Computed values

## rhombohedral Sn$_{3}$TeSe$_{3}$S$_{2}$ (R3)
GGA-PBEsol results
calculated lowest direct bandgap: 0.560 eV

## trigonal Zn$_{2}$SeTe (P3m1)
PBE0 results
calculated lowest direct bandgap: 1.771 eV
expt.: ZnSe0.5Te0.5 (alloy, F-43m): band gap = 2.12 eV

## MgO, +3% biaxial strain in (001), no Poisson relaxation
r²SCAN results
calculated lowest direct bandgap: 5.115 eV
expt.: unstrained MgO (magnesia, Fm-3m): band gap = 7.8 eV

## γ-In$_{2}$S$_{3}$ (P$\bar{3}$m1)
PBE+D3(BJ) results
calculated lowest direct bandgap: 1.104 eV
expt.: In2S3 (β, I41/amd): smallest direct gap = 2.03 eV (300 K, optical)

## monoclinic CdHgZn$_{2}$Te$_{4}$ (Cm), under uniaxial strain of +1% in the [010] direction
HSE06@PBE results
calculated lowest direct bandgap: 1.034 eV

## monoclinic Ge$_{2}$SiN$_{4}$ (Cc)
B3LYP results
calculated lowest direct bandgap: 4.466 eV

## tetragonal Pb$_{2}$GaNbO$_{6}$ (P4/mmm)
PBE0@PBE results
calculated lowest direct bandgap: 3.352 eV

## monoclinic Ge$_{2}$SSe$_{3}$ (C2), under biaxial strain of +2% in the (100) plane
GGA-PBEsol results
calculated lowest direct bandgap: 1.861 eV

## rhombohedral MoSTe (R3m), ε = +2% along [1$\bar{1}$00], all other strain components zero
HSE06@PBE results
calculated lowest direct bandgap: 1.755 eV

## monoclinic WMoS$_{2}$Se$_{2}$ (Pm)
GW (G0W0 from PBE) results
calculated lowest direct bandgap: 1.915 eV
expt.: WMoS2Se2 (alloy, P63/mmc): optical gap = 1.74 eV (nanostructure, UV-Vis absorbance)

## rhombohedral Li$_{8}$ZrO$_{6}$ (R$\bar{3}$)
HSE06@PBE results
calculated lowest direct bandgap: 7.251 eV

## rhombohedral MgZnSn$_{2}$O$_{6}$ (R3), under biaxial strain of +0.75% in the (0001) plane
PBE0@PBE results
calculated lowest direct bandgap: 4.573 eV

## orthorhombic WMoO$_{6}$ (Pmm2), under biaxial strain of +1% in the (010) plane
HSE06@PBE results
calculated lowest direct bandgap: 2.273 eV

## tetragonal Pb$_{2}$HfTiO$_{6}$ (P4mm), +1.6% biaxial strain in (110), no Poisson relaxation
GGA-PBE results
calculated lowest direct bandgap: 2.819 eV

## hexagonal WMoS$_{4}$ (P$\bar{6}$m2), under biaxial strain of -3% in the (0001) plane
PBE+D3(BJ) results
calculated lowest direct bandgap: 1.928 eV
expt.: unstrained Mo0.5W0.5S2 (alloy, 2H, P63/mmc): smallest direct gap = 1.94 eV (80 K, reflectance spectroscopy)

## tetragonal MgGeO$_{2}$ (P4mm)
PBE0@PBE results
calculated lowest direct bandgap: 3.457 eV

## tetragonal HfZr$_{2}$SiO$_{8}$ (P$\bar{4}$m2)
GGA-PBE results
calculated lowest direct bandgap: 1.711 eV

## CaHfO2S (P4/mmm), at 3 GPa
r²SCAN results
calculated lowest direct bandgap: 3.275 eV

## cubic AlP, under uniaxial strain of +1.6% in the [110] direction
GGA-PBEsol results
calculated lowest direct bandgap: 3.007 eV
expt.: unstrained AlP (cubic, F-43m): smallest direct gap = 3.6 eV (4.2 K, at Γ point)

## orthorhombic Nb$_{2}$O$_{5}$ (Pmm2), under biaxial strain of +1% in the (010) plane
HSE06@PBE results
calculated lowest direct bandgap: 3.951 eV
expt.: unstrained Nb2O5 (orthorhombic T-phase, Pbam): band gap = 3.42 eV (powder, UV-vis spectroscopy)

## orthorhombic TiGeO$_{4}$ (Cmmm)
GW (G0W0 from PBE) results
calculated lowest direct bandgap: 2.780 eV

## cubic perovskite CsMgF$_{3}$
GGA-PBE results
calculated lowest direct bandgap: 6.712 eV

## monoclinic Sc$_{3}$InN$_{4}$ (C2/m), under biaxial strain of +2.25% in the (001) plane
HSEsol results
calculated lowest direct bandgap: 2.316 eV

## monoclinic YInSi$_{2}$O$_{7}$ (C2)
GW (G0W0 from PBE) results
calculated lowest direct bandgap: 5.870 eV